DFT results

crystal	space group	system	functional	remark	result	measured
Sr3ZrRhO7	I4mm	-	r2SCAN	doubtful: it includes the strain energy of another functional's geometry	formation energy from the elements -2.73 eV atom⁻¹	-
SnSi3CGe3	Pm	+3% biaxial strain in the (001) plane	optB88-vdW	-	near-Fermi-level density of states (DOS, window half-width ≈ 0.2 eV) 0.139 states/eV per atom	-
Pt2BeGe	Fm-3m	-	PBEsol	-	V/N 13.5 A^3/atom	-
GeInSb3S7	P3m1	-	LDA (VWN)	-	m_h* (harmonic average over directions) 0.852 m0	-
BiSbSeTe2	C2/m	+1.5% biaxial strain in the (100) plane	PET-MAD-S 1.6+D3(BJ) (machine-learned potential)	-	V/N 32.3 A^3/atom	-
Mg3Al2N4	C2/c	+3% biaxial strain in the (100) plane	GLLB-SC	-	CBM effective mass 0.29 m0	-
SrInGa	Pnma	-	MACE-MPA-0 (machine-learned potential)	-	bulk elastic modulus 35 GPa	-
LiCuTa2O6	R3	-	HSE03	-	calculated E_g (direct) 2.216 eV	-
Hf2Ni2GeSi3	Pm	-	PBEsol	-	formation energy from the elements -0.44 eV atom⁻¹	-
Pd3Al7	Im-3m	-	PET-OMat-S (machine-learned potential)	-	lowest optical-branch frequency at the BZ center (negative for an imaginary mode) 60.48 cm^-1	-
MnVO3	R-3	at 6 GPa	r2SCAN	-	magnetic moment 0.80 Bohr magnetons per atom	-
AlBN2	P-4m2	+2% biaxial strain in the (100) plane	r2SCAN	-	V/N 8.4 A^3/atom	-
HfGeO4	Cmmm	-	SevenNet-0 (machine-learned potential)	-	lowest optical-branch frequency at the BZ center (negative for an imaginary mode) 133.3 cm^-1	-
Nb3VO8	Cmmm	-2% uniaxial strain along [010]	r2SCAN	not the ground state	longest O bond length in the first coordination shell 2.083 Å; mean lateral strain ε_lat 0.414 %	-
Pd4GeTi	P-6m2	-	PBEsol	-	formation energy from the elements -0.48 eV atom⁻¹	-
GaAlAsP3	P3m1	-	PBEsol	-	density 3.543 g/cm³; mean NN distance 2.351 Å; lattice constant a 4.105 Å; lattice parameter c 8.499 Å; average As-site bond length (4 nearest neighbors) 2.364 Å	-
B1 CsF	-	-	PBE+D3(BJ)	-	static dielectric constant κ 9.7	static permittivity 8.08 (290 K)
rutile MgF2	P42/mnm	-	LDA	-	V/N 10.4 A^3/atom	volume 10.73 Å³/atom (diffraction)
Sc2AlGaN4	Pm	-	PBE	-	CBM effective mass 0.32 m0	-
Ta2CrSi6	C222	-	PET-OMat-S (machine-learned potential)	-	formation energy from the elements -0.38 eV atom⁻¹	-
KAuSeO6	P312	at 12 GPa	GW (G0W0@PBE)	-	calculated band gap 3.07 eV	-
TaTi4C5	R-3m	-	PET-MAD-S 1.6 (machine-learned potential)	-	V/N 10.4 A^3/atom	-
Y2ScAlO6	P-6m2	at 6 GPa	MS2	-	V/N 12.2 A^3/atom	-
open-framework Si (Si24)	Cmcm	-	PBEsol	-	CBM effective mass 0.30 m0	Si (phase not stated): electron mass 0.19 m_e (light electrons (smaller of two masses))
PbAg2ZrTe4	Cmm2	-	SevenNet-l3i5 (machine-learned potential)	without LO-TO splitting	top zone-centre optical mode 219 cm^-1	-
NaCrO2	C2/m	-	RPBE	-	maximum local spin moment 2.728 μ_B	-
Tb2Ni2Cd	P4/mbm	-	PBE	-	V/N 20.1 A^3/atom	-
Sn3Ge4Si3	Cm	-	GFN1-xTB (tight binding)	-	V/N 25.6 A^3/atom	-
vacancy-ordered double perovskite Cs2HfCl6	-	-	SevenNet-l3i5 (machine-learned potential)	-	V/N 34.5 A^3/atom	-
InS	I4/mcm	-	LDA	-	lowest optical-branch frequency at the BZ center (negative for an imaginary mode) -64.37 cm^-1	-
Ti2GeSi3	C222	-	r2SCAN	-	near-Fermi-level density of states (DOS, window half-width ≈ 0.4 eV) 0.340 states/eV per atom	-
AuCoIn	P63/mmc	-	PBEsol	-	formation energy from the elements 0.12 eV atom⁻¹	-